At the AM05 level, fcc Fe (Fm-3m) (remark: not the ground state; doubtful) shows a polycrystalline longitudinal sound velocity of 7.845 km s⁻¹, an isotropic aggregate V<sub>S</sub> of 4.544 km s⁻¹ and a θ<sub>D</sub>^el of 701.6 K. In experiments on Fe (Im-3m), the longitudinal speed of sound is 5.85 km/s (293 K, isotropic solid), the transverse speed of sound is 3200 m/s and the Debye temperature is 453 K (calorimetric, fit to whole heat capacity curve).
According to PET-OMat-S (machine-learned potential), Heusler SnCuRh<sub>2</sub> has a polycrystalline longitudinal sound velocity of 4.921 km s⁻¹, an isotropic aggregate V<sub>S</sub> of 2.462 km s⁻¹ and a θ<sub>D</sub>^el of 333.5 K.
At the EAM (force field) level, L12 Cu3Au (Pm-3m) (on the lattice of Co3Au) shows a polycrystalline longitudinal sound velocity of 3.439 km s⁻¹, an isotropic aggregate V<sub>S</sub> of 1.631 km s⁻¹ and a θ<sub>D</sub>^el of 234.7 K. Experimentally, unstrained Cu3Au (Pm-3m) has a Debye temperature of 284 K.
According to MACE-MPA-0 (machine-learned potential), AuCa<sub>6</sub>SiN<sub>2</sub> (Fm-3m) has a polycrystalline longitudinal sound velocity of 5.290 km s⁻¹, an isotropic aggregate V<sub>S</sub> of 3.086 km s⁻¹ and a θ<sub>D</sub>^el of 360.8 K.
At the PBE+D3 level, Al<sub>4</sub>As<sub>3</sub>Sb (Amm2) shows a polycrystalline longitudinal sound velocity of 5.485 km s⁻¹, an isotropic aggregate V<sub>S</sub> of 3.155 km s⁻¹ and a θ<sub>D</sub>^el of 357.5 K.
According to MACE-MPA-0 (machine-learned potential), TiN (Fm-3m) (on the lattice of ZrN) has a polycrystalline longitudinal sound velocity of 6.470 km s⁻¹, an isotropic aggregate V<sub>S</sub> of 3.849 km s⁻¹ and a θ<sub>D</sub>^el of 550.5 K. Experimentally, unstrained TiN (rock-salt (B1), Fm-3m) has a Debye temperature of 636 K.
At the PET-OMat-S (machine-learned potential) level, the magnesium oxide MgO (F-43m) shows a polycrystalline longitudinal sound velocity of 8.214 km s⁻¹, an isotropic aggregate V<sub>S</sub> of 4.400 km s⁻¹ and a θ<sub>D</sub>^el of 634.0 K. In the lab, MgO (Fm-3m) shows a longitudinal speed of sound of 9.71 km/s (298 K). In the lab, MgO (periclase, Fm-3m) shows a transverse speed of sound of 6.01 km/s (298 K, isotropic average from elastic moduli) and a Debye temperature of 946 K (single crystal).
At the PET-MAD-S 1.6 (machine-learned potential) level, the vanadium carbide V<sub>4</sub>C (Pm-3m) shows a polycrystalline longitudinal sound velocity of 6.166 km s⁻¹, an isotropic aggregate V<sub>S</sub> of 1.697 km s⁻¹ and a θ<sub>D</sub>^el of 249.4 K.
At the MACE-MPA-0 (machine-learned potential) level, intermetallic MgGa<sub>3</sub> (Pm-3m) (in the unit cell of LuGa<sub>3</sub>) shows a polycrystalline longitudinal sound velocity of 3.452 km s⁻¹, an isotropic aggregate V<sub>S</sub> of 1.450 km s⁻¹ and a θ<sub>D</sub>^el of 184.2 K.
According to SevenNet-l3i5 (machine-learned potential), AuZnAl (F-43m) has a polycrystalline longitudinal sound velocity of 3.372 km s⁻¹, an isotropic aggregate V<sub>S</sub> of 0.995 km s⁻¹ and a θ<sub>D</sub>^el of 126.8 K.
At the GGA-PBEsol level, Ga<sub>5</sub>P<sub>2</sub>As<sub>2</sub>Sb (Imm2) shows a polycrystalline longitudinal sound velocity of 5.058 km s⁻¹, an isotropic aggregate V<sub>S</sub> of 2.933 km s⁻¹ and a θ<sub>D</sub>^el of 342.2 K.
According to PET-OMAD-S (machine-learned potential), NaSb2 (Fd-3m) has a polycrystalline longitudinal sound velocity of 3.279 km s⁻¹, an isotropic aggregate V<sub>S</sub> of 1.518 km s⁻¹ and a θ<sub>D</sub>^el of 165.3 K.
According to PET-MAD-S 1.6 (machine-learned potential), rock-salt NiO has a polycrystalline longitudinal sound velocity of 6.382 km s⁻¹, an isotropic aggregate V<sub>S</sub> of 2.619 km s⁻¹ and a θ<sub>D</sub>^el of 429.2 K. When it is measured, the longitudinal speed of sound is 6.58 km/s (298 K), the transverse speed of sound is 3.65 km/s (298 K) and the Debye temperature is 595 K (NaCl structure, calorimetric).
At the MACE-MPA-0 (machine-learned potential) level, LiCa2Tl (Fm-3m) shows a polycrystalline longitudinal sound velocity of 3.353 km s⁻¹, an isotropic aggregate V<sub>S</sub> of 2.056 km s⁻¹ and a θ<sub>D</sub>^el of 220.2 K.
At the LDA level, intermetallic FePt<sub>2</sub>Ni (P4/mmm) (remark: not the ground state) shows a polycrystalline longitudinal sound velocity of 5.014 km s⁻¹, an isotropic aggregate V<sub>S</sub> of 2.595 km s⁻¹ and a θ<sub>D</sub>^el of 369.0 K.
At the GGA-PBEsol level, β-HgS (F-43m) shows a polycrystalline longitudinal sound velocity of 3.257 km s⁻¹, an isotropic aggregate V<sub>S</sub> of 1.417 km s⁻¹ and a θ<sub>D</sub>^el of 161.9 K. As measured, HgS (cinnabar, P3121) has a longitudinal speed of sound of 2.4 km/s and a transverse speed of sound of 1.27 km/s. As measured, HgS (phase not stated) has a Debye temperature of 152 K (calorimetric, extrapolated to 0 K).
At the LDA level, the gallium antimonide GaSb (in the unit cell of InSb) shows a polycrystalline longitudinal sound velocity of 3.341 km s⁻¹, an isotropic aggregate V<sub>S</sub> of 2.290 km s⁻¹ and a θ<sub>D</sub>^el of 229.2 K. Experiment gives unstrained GaSb (zincblende, F-43m) a Debye temperature of 266 K (300 K).
At the PET-OMat-S (machine-learned potential) level, Cu3Au-type Ir<sub>3</sub>Hf shows a polycrystalline longitudinal sound velocity of 4.883 km s⁻¹, an isotropic aggregate V<sub>S</sub> of 2.790 km s⁻¹ and a θ<sub>D</sub>^el of 369.5 K.
At the PET-OMat-S (machine-learned potential) level, half-Heusler BiPtDy shows a polycrystalline longitudinal sound velocity of 3.437 km s⁻¹, an isotropic aggregate V<sub>S</sub> of 1.902 km s⁻¹ and a θ<sub>D</sub>^el of 214.3 K.
According to PET-OMat-S (machine-learned potential), Sc<sub>3</sub>BBi (Pm-3m) has a polycrystalline longitudinal sound velocity of 5.306 km s⁻¹, an isotropic aggregate V<sub>S</sub> of 3.305 km s⁻¹ and a θ<sub>D</sub>^el of 395.2 K.
According to MACE-MPA-0 (machine-learned potential), the palladium rhodium oxide PdRh<sub>2</sub>O<sub>4</sub> (Fd-3m) has a polycrystalline longitudinal sound velocity of 5.007 km s⁻¹, an isotropic aggregate V<sub>S</sub> of 1.385 km s⁻¹ and a θ<sub>D</sub>^el of 204.6 K.
At the r²SCAN+D3(BJ) level, the lithium mercury phosphide LiHgP (F-43m) (remark: doubtful) shows a polycrystalline longitudinal sound velocity of 3.939 km s⁻¹, an isotropic aggregate V<sub>S</sub> of 2.257 km s⁻¹ and a θ<sub>D</sub>^el of 281.7 K.
According to GGA-PBEsol, Al<sub>3</sub>P<sub>2</sub>N (Cmc2<sub>1</sub>) has a polycrystalline longitudinal sound velocity of 8.440 km s⁻¹, an isotropic aggregate V<sub>S</sub> of 4.607 km s⁻¹ and a θ<sub>D</sub>^el of 603.0 K.
At the PET-OMAD-S (machine-learned potential) level, zinc-blende CdSe (F-43m) shows a polycrystalline longitudinal sound velocity of 3.543 km s⁻¹, an isotropic aggregate V<sub>S</sub> of 1.615 km s⁻¹ and a θ<sub>D</sub>^el of 178.2 K. Experimentally, CdSe (P63mc) has a longitudinal speed of sound of 3.68 km/s (polycrystal, 295 K, ultrasonic pulse-echo), a transverse speed of sound of 1.54 km/s (single crystal, 300 K, piezoelectrically active shear mode) and a Debye temperature of 180 K.